At the rVV10 level, ScBi3Se4Cl4 (Cm) shows an electron effective mass of 0.31 electron masses.

According to PBEsol, CoNi$_3$Mn$_4$ intermetallic (Im$\bar{3}$m, cubic) has an energy of mixing from NiMn and CoMn in the Pm-3m structure of 3.900 meV/atom, a Poisson's ratio (Hill average) of 0.294, a longitudinal speed of sound in a polycrystal of 6.048 km/s, a transverse speed of sound in a polycrystal of 3.266 km/s and an elastic Debye temperature of 477.9 K.

According to PET-OMAD-S (machine-learned potential), Ta3In (P4/mmm) has a formation energy of 0.01 eV per atom.

According to HSE06, yttrium rhodium phosphide (YRh$_3$P) (I4mm, tetragonal) has a calculated band gap of 0.00 eV.

At the r2SCAN level, Mg$_2$Ga intermetallic (P4/nmm, tetragonal) shows a volume of 20.6 Å³ per atom. Measurements on Mg2Ga (P-62c) find a volume of 20.15 Å³/atom (diffraction).

According to SCAN, barium zinc silicide (BaZn$_3$Si) (I4mm, tetragonal) has a volume of 20.7 Å³ per atom.

At the SevenNet-0 (machine-learned potential) level, AcHNaP (P4/nmm, tetragonal) shows a bulk modulus of 55 GPa.

At the r2SCAN level, WRh2 (Cmcm) shows a density of 15.11 g/cm³, a mean distance to the nearest neighbour of 2.677 Å, a lattice constant a of 8.219 Å, a lattice constant b of 4.808 Å, a lattice constant c of 4.334 Å and a mean distance from the Rh site to its 12 nearest neighbours of 2.719 Å.

According to optB86b-vdW, strontium calcium telluride (SrCa$_5$Te$_6$) (C2/m, monoclinic) has a volume of 32.5 Å³ per atom.

According to HSE03+SOC, TaGa$_2$Al intermetallic (I$\bar{4}$m2, tetragonal) has a volume of 15.7 Å³ per atom.

At the mBEEF level, CScTeY (P6$_3$mc, hexagonal) shows a formation energy of -1.00 eV per atom.

At the PBEsol level, iron sulfarsenide (P2$_1$/c, monoclinic) (3 GPa) shows an elastic Debye temperature of 623.0 K.